formula, symmetry, case, method, remark, ΔHf [eV per atom], measured
ReVS₄, P-6m2, -, DFT-LDA, doubtful: it includes the strain energy of another functional's geometry, -0.8, -
MoTiC₂, P4/mmm, -, DFT (PBEsol), -, -0.5, -
Sr₂SO, P4/mmm, -, DFT (PBEsol), -, -2.3, -
ordered Sc₁.₅Al₀.₅BN₃, Amm2, -, vdW-DF, doubtful: it includes the strain energy of another functional's geometry, -1.0, -
W3MoS8, P-6m2, -, rVV10, -, -0.9, -
EuClBr, Pnma, -, PBE+U, -, -2.7, -
rock-salt TaC, -, -, DFT (PBE), -, -0.7, formation enthalpy = -144.1 kJ/mol (compiled thermochemical value)
GaMnBa₃O₆, R-3c, -, PBE+U, -, -2.6, -
InGa4PSb4, R3m, -, DFT (PBEsol), -, -0.1, -
ScBiFe2O6, R3, -, rSCAN, doubtful: it includes the strain energy of another functional's geometry, -2.1, -
ordered WS₀.₅Se₁.₅, P-6m2, P-6m2 atomic arrangement with 15% mixed pairs, PBE+D3(BJ), -, -0.6, -
SnGaIr₂, P-6m2, -, r2SCAN meta-GGA, doubtful: it includes the strain energy of another functional's geometry, -0.3, -